First-principles data

Experimentally, TlSe (I4/mcm) has a volume of 28.02 Å³/atom (diffraction).
Task: estimate the PET-OMat-S (machine-learned potential) result for thallium monoselenide (TlSe) (I4/mcm, no. 140).
Answer: volume 30.4 Å³ per atom

Q: What does r2SCAN give for Zn2SnGeO6 (C2/m) (-2% uniaxial strain along [001])?
A: The computed smallest direct gap is 2.252 eV.

Q: What does PET-OMat-S (machine-learned potential) give for Ag3Se2TaTe2 (Cmm2, no. 35)?
A: The lowest optical phonon at the zone centre (negative if imaginary) is 36.39 cm⁻¹.

Q: What does r2SCAN+rVV10 give for BN2Sc (P-6m2, no. 187) (on the lattice of AlBN2)?
A: The density of states within about 0.2 eV of the Fermi level is 0.248 states/eV per atom and the mean Fermi velocity is 2.994 10⁵ m/s.

Q: What does SevenNet-0 (machine-learned potential) give for La2TiScO6 (R-3)?
A: The volume is 13.0 Å³ per atom.

Task: estimate the PBE result for the yttrium scandium indium nitride YSc2InN4 (I4/mmm, no. 139) (-0.8% uniaxial strain along [110]).
Answer: energy relative to the unstrained cell 0.794 meV/atom and uniaxial stress, positive in tension -2.356 GPa

Task: estimate the PBEsol result for LaSc3N4 (Cmmm) (P-1 order) (remark: doubtful: it includes the strain energy of another functional's geometry).
Answer: energy of formation -1.96 eV per atom

Q: What does MACE-MPA-0 (machine-learned potential) give for Mn2Pt3Ni3 intermetallic (P4mm, no. 99)?
A: The bulk modulus is 209 GPa.

Q: What does LAK give for ordered Al0.25In0.75N (P-43m, no. 215) (remark: doubtful)?
A: The hole mass (harmonic mean over directions) is 1.411 m_e.

Q: What does PBE give for Ba4Se3O (Pm-3m)?
A: The elastic constant C44 is 17.83 GPa, the Poisson's ratio (Hill average) is 0.252, the longitudinal speed of sound in a polycrystal is 3.777 km/s, the transverse speed of sound in a polycrystal is 2.176 km/s and the elastic Debye temperature is 222.2 K.

Experimentally, unstrained MoP (P-6m2) has a highest zone-centre phonon of 409 cm⁻¹ (single crystal, Raman at room temperature).
Q: What does PET-OMAD-S (machine-learned potential) give for hexagonal molybdenum monophosphide (-3% biaxial strain in the (10-10) plane) (remark: without LO-TO splitting)?
A: The top optical phonon is 431 cm⁻¹.

Q: What does LAK give for the barium tin oxide BaSnO2 (Cmc21, no. 36)?
A: The mean electron mass is 0.72 electron masses.

Task: estimate the PW91 result for ordered MgS0.75Te0.25 (Pm, no. 6) (+0.75% uniaxial strain along [010]).
Answer: hole mass (harmonic mean over directions) 0.695 m_e

Task: estimate the PET-OMat-S (machine-learned potential) result for the copper nickel telluride CuNiTe2 (R-3m, no. 166).
Answer: shear modulus (Hill average) 25.08 GPa, Young's modulus (Hill average) 68.03 GPa, elastic constant C11 110.3 GPa, elastic constant C12 61.43 GPa, elastic constant C13 66.83 GPa and elastic constant C33 99.49 GPa

Task: estimate the rVV10 result for GeS7Sb3Sc (P3m1, no. 156).
Answer: volume 23.7 Å³ per atom

Q: What does PBEsol give for B2 nickel monoaluminide (Pm-3m, no. 221) (-2% biaxial strain in the (110) plane)?
A: The density of states within about 0.2 eV of the Fermi level is 0.403 states/eV per atom, the mean Fermi velocity is 7.139 10⁵ m/s, the energy relative to the unstrained cell is 11.76 meV/atom and the mean in-plane stress, positive in tension is -8.223 GPa.

Q: What does PBE give for ordered InAl0.5Ga0.5O3 (R3, no. 146) (-3% biaxial strain in the (0001) plane, other dimensions held) (remark: doubtful)?
A: The hole mass (harmonic mean over directions) is 2.415 m_e and the energy relative to the unstrained cell is 31.86 meV/atom.

In experiments on Ni (Fm-3m), a = 3.52 Å (cubic, 300 K) and the density is 8.9 g/cm³ (fcc, 298 K).
Task: estimate the PBE result for nickel (Ni).
Answer: lattice constant a 3.517 Å, density 8.960 g/cm³, mean distance to the nearest neighbour 2.487 Å and shortest distance from Ni to another atom 2.487 Å

Task: estimate the revTPSS result for Cd3SiTe (Pmmm, no. 47) (remark: doubtful).
Answer: density of states within about 0.2 eV of the Fermi level 0.295 states/eV per atom

Q: What does HSE06 give for scandium orthoaluminate (ScAlO3) (R3m, no. 160)?
A: The computed band gap is 5.85 eV.

Task: estimate the PBE result for the rubidium gold selenide Rb5AuSe3 (P-62m, no. 189).
Answer: elastic constant C11 21.94 GPa, elastic constant C12 18.03 GPa, elastic constant C13 0.63 GPa, elastic constant C33 21.20 GPa and elastic constant C44 -2.09 GPa

Measurements on InSe (P63/mmc) find a band gap of 1.34 eV (single crystal, 17 K, optical absorption edge).
Task: estimate the HSE06 result for β-indium(II) selenide.
Answer: computed band gap 1.13 eV

Q: What does PBEsol give for ordered Mg0.75Zn0.25O (R-3m, no. 166)?
A: The shear modulus (Hill average) is 103.7 GPa, the Young's modulus (Hill average) is 257.7 GPa and the energy relative to the C2/m structure is 3.87 meV/atom.

Task: estimate the vdW-DF-cx result for the silver copper oxide AgCu3O2 (R-3m, no. 166).
Answer: volume 14.1 Å³ per atom

As measured, NaF (Fm-3m) has a static permittivity of 5.08 (298 K).
Task: estimate the r2SCAN+D3(BJ)-ATM result for rock-salt NaF (Fm-3m).
Answer: static permittivity 4.6

Task: estimate the GW (G₀W₀@PBEsol) result for ordered MoSe0.5Te1.5 (P3m1, no. 156) (-0.8% uniaxial strain along [0001]).
Answer: computed smallest direct gap 1.112 eV

Task: estimate the GW (G₀W₀@PBE) result for ordered Cd0.5Hg0.5Br2 (P-4m2, no. 115) (+1.5% biaxial strain in the (001) plane).
Answer: computed smallest direct gap 3.103 eV

Task: estimate the PBE result for the calcium magnesium hafnium germanide CaMgHfGe2 (Cmmm, no. 65) (remark: doubtful; without LO-TO splitting).
Answer: top optical phonon 539 cm⁻¹

Task: estimate the PBE+D3(BJ) result for Al2B3P5 (R3m, no. 160) (remark: doubtful: it includes the strain energy of another functional's geometry).
Answer: energy of formation -0.23 eV per atom

Task: estimate the PBE result for CGeSi2 (R3m, no. 160) (-1.6% biaxial strain in the (0001) plane).
Answer: volume 15.1 Å³ per atom

Task: estimate the PBEsol result for the lanthanum silver oxide LaAgO2 (R-3m, no. 166) (+1% uniaxial strain along [0001]).
Answer: lattice constant a 3.783 Å, lattice constant c 18.37 Å, density 6.100 g/cm³, mean distance to the nearest neighbour 2.123 Å, shortest distance from La to its first shell of neighbours 2.418 Å and longest distance from La to its first shell of neighbours 2.418 Å

Q: What does GFN1-xTB (tight binding) give for a nanosheet of niobium molybdenum sulfide NbMoS4 (+2% uniaxial strain in its plane, at right angles to a shortest lattice vector)?
A: The computed band gap is 0.00 eV.